Computed values

With DFT-PBEsol, we obtain for perovskite YTiO3 an incompressibility of 200 GPa. In experiments on it, the bulk modulus is 163 GPa (GdFeO3-type perovskite, isothermal, from high-pressure compression).
Calculations on Ca10Ge16B6O51 (#32) with optB86b-vdW yield a ΔEf of -2.39 eV per atom.
Calculations on B2 TmZn with r²SCAN, Reuss's bound at 300 K yield an incompressibility of 70 GPa. Measurements on it find a bulk modulus of 70.7 GPa (300 K).
Calculations on tetragonal BiOCl (P4/nmm) with B3LYP (remark: it relaxed far from the starting structure) yield a highest zone-center phonon frequency with LO-TO splitting of 537 cm^-1.
Calculations on CsErZnTe3 (#63) with vdW-DF2 (remark: 4f levels left out) yield a calculated smallest valence-to-conduction band separation at the same k-point of 1.28 eV. When it is measured, the band gap is 2.12 eV (approximate value).
With PBE0, we obtain for alpha-CdSO4 a mean atomic volume of 12.6 Å³ per atom. Measurements on it find a volume of 12.12 Å³/atom (diffraction).
With r²SCAN0, we obtain for monazite-type SrSeO4 a calculated smallest valence-to-conduction band separation at the same k-point of 7.47 eV.
Calculations on aragonite-type SrCO3 with MS2 yield a G_iso of 32.5 GPa, an isotropic Young's modulus of 83.3 GPa, an isotropic Poisson's ratio of 0.283, an elastic constant C11 of 74.2 GPa, an elastic constant C12 of 34.2 GPa and an elastic constant C13 of 44.0 GPa. When it is measured, the shear modulus is 32 GPa (strontianite (aragonite type), single crystal, 298 K, from single-crystal stiffnesses, Brillouin spectroscopy).
Calculations on FeBr2 (#164) with r²SCAN+D4 (remark: in its own antiferromagnetic order) yield a magnetic moment per atom of 0.00 Bohr magnetons per atom. In experiments on it, the saturation moment per atom is 1.416 μB (in a saturating field, 4.2 K, magnetization above the metamagnetic transition at 3.15 T).
With HSEsol, we obtain for zinc-blende GaAs (F-43m) a highest zone-center phonon frequency with LO-TO splitting of 297 cm^-1 and an ωLO(q → 0) of 297 cm^-1. Experimentally, it has a zone-centre LO phonon of 292 cm⁻¹ (298 K, low electron density limit, Raman scattering).
Calculations on NiO (#225) with DFT-PBE yield a G_iso of 74.5 GPa, an isotropic Young's modulus of 198 GPa, an isotropic Poisson's ratio of 0.330, an elastic constant C11 of 337 GPa, an elastic constant C12 of 122 GPa and an elastic constant C13 of 122 GPa. Experiment gives it a shear modulus of 90.77 GPa (single crystal, 298 K), a Young's modulus of 220 GPa (298 K, fully dense), a Poisson's ratio of 0.28 (single crystal, 298 K), a C11 of 344.6 GPa (bunsenite, single crystal, 298 K) and a C12 of 125 GPa (NaCl-type, 296 K).
Calculations on rock-salt LaSe (Fm-3m) with DFT-r2SCAN yield a unit cell dimension a of 6.109 Å. Measurements on LaSe (Fm-3m) find a = 6.066 Å (NaCl type).